ZrSi3O8 in P3 | PBE (remark: doubtful) | cell length a 5.332 Å
hexagonal La2O2S in P-3m1, +1.2% uniaxial strain along [0001] | PBEsol | cell length a 4.002 Å | lattice constant c 6.954 Å | density ρ 5.885 g/cc | mean nearest-neighbour distance 2.523 Å | shortest La–neighbor distance in the first coordination shell 2.398 Å | longest center-to-vertex distance in the La coordination polyhedron 2.418 Å; vs measured: unstrained La2O2S (P-3m1): a = 4.052 Å (powder XRD), density 5.87 g/cm³ (293 K)